When Ag1 Se2 Tl1 (P-31m) is measured, the volume is 28.01 Å³/atom (diffraction). Ag1 Se2 Tl1 (space group I-4m2) was studied in MACE-MPA-0 (machine-learned potential), where its volume per atom equals 25.9 Å³ per atom.